Simulation summary

Compound; Space group; System; Theory; Result; observed
orthorhombic Rb₂C₂O₄; Pbam; -; r2SCAN; magnetization M 0.00 μ_B/atom; -
monoclinic Ag₈CdAl₂; C2/m; (51-1)-oriented surface; r2SCAN; non-dissociative H₂O adsorption energy with the r2SCAN functional -0.35 eV; -
Lu5NiPb3; P63/mcm; -; r2SCAN+rVV10; bulk modulus B0 71 GPa; -
rhombohedral Sc₄ZrN₄; R-3m; -; r2SCANh; enthalpy of formation -1.91 eV per atom; -
cubic YMg₁₆Al₁₂; I-43m; -; r2SCAN; bulk modulus B0 56 GPa; -
tetragonal LiRh₂Si₂; P4/mbm; (211)-oriented surface; r2SCAN; WF 4.37 eV; -
triclinic Pb₁₅Zr₁₆VO₄₈; P1; -; r2SCAN; magnetization M 0.01 μ_B/atom; -
ZnScMo3O8; Cc; (010) surface; r2SCAN+U; anion-site hydrogen adsorption energy ΔE_ads -0.61 eV; -
Ga2GeO5; Pnnm; (110) surface; HSE06, as a correction to r2SCAN+rVV10; "ionization potential from the HSE06 hybrid functional 10.23 eV; EA (HSE06) 5.71 eV"; -
CdGeO₃ ilmenite; -; -; r2SCAN; ion-clamped dielectric constant (r²SCAN) 4.27; -
orthorhombic Bi₂O₂(TeO₃); Aem2; -; HSEsol; "computed Eg^dir 3.22 eV; computed band gap in the presence of spin-orbit coupling 3.12 eV; theoretical density 8.04 g/cm3; energy above the convex hull of competing phases -35 meV atom⁻¹"; band gap = 3.21 eV, density = 7.78 g/cm³ (smirnite, specific gravity)
trigonal WNiP₈; P-31c; (0001)-oriented surface; r2SCAN; non-dissociative H₂S adsorption energy with the r2SCAN functional -0.97 eV; -
monoclinic La₃Nb₈O₂₄; C2/m; -; r2SCAN; bulk modulus B0 193 GPa; -
Zn2TiO4; P4322; -; DD-r2SCANH with spin-orbit coupling; computed bandgap 4.82 eV; Zn2TiO4 (cubic inverse spinel, Fd-3m): optical gap = 3.56 eV (direct Tauc plot, phase assigned within multiphase powder, diffuse reflectance Tauc plot)
hexagonal Ti₃Pb; P6₃/mmc; (0001)-oriented surface; r2SCAN; WF 4.10 eV; -
orthorhombic Ca₂SiO₄; Imma; -; HSE06; computed bandgap 5.64 eV; -